Compound; Symmetry; Case; observed; Method; Remark; Valence band maximum below the vacuum level [eV]
MgZnO2; R3m; (11-20) surface, 6.5 Å film; -; LDA; -; 6.02
(001) tetragonal γ-LiAlO2 surface; -; thickness t = 4.7 Å; -; HSE06; -; 7.19
cotunnite (PbCl2); Pnma, no. 62; (010) slab, thickness t = 4.5 Å; -; HSE06@PBE; -; 7.83
ordered WSe1.5S0.5; Cm, no. 8; two-dimensional crystal, 1L; -; PBE+D3(BJ); -; 5.18
(0001) ilmenite-type MgGeO3 surface; R-3, no. 148; thickness t = 18.3 Å; -; r2SCAN; -; 6.13
HfPtSSe3; Cm; sheet, 4 layers; -; HSEsol; doubtful; 5.66
RbAuS; -; (100) film, about 10 Å thick; -; PBE; -; 4.14
wurtzite AlN; P63mc; (10-10) surface, 10.8 Å film; AlN (P63mc): ionisation energy = 9.5 eV (air-exposed epitaxial film, unchanged after sputter and anneal, synchrotron ARUPS); HSE06@PBE; -; 6.56
(110) zinc blende InP surface; F-43m, no. 216; thickness t = 12.6 Å; ionisation energy = 5.69 eV ((110) face, photoelectric threshold); PBEsol+D3(BJ); -; 5.21
TiSiO4; I41md; (110) surface, 6.6 Å film; -; revPBE; -; 7.41
(11-20) ordered Cd0.5Zn0.5S surface; P3m1, no. 156; thickness t = 3.9 Å; -; HSE06@PBE; -; 6.91
(11-20) InGaNAs surface; P3m1, no. 156; thickness t = 7.4 Å; -; r2SCAN; -; 4.88